Q: What does LDA give for rhombohedral NaSbF6 (R-3, rhombohedral)?
A: The mean atomic volume is 13 A^3/atom.
Experimentally, NaSbF6 (Fm-3m) has a volume of 17.13 Å³/atom (diffraction).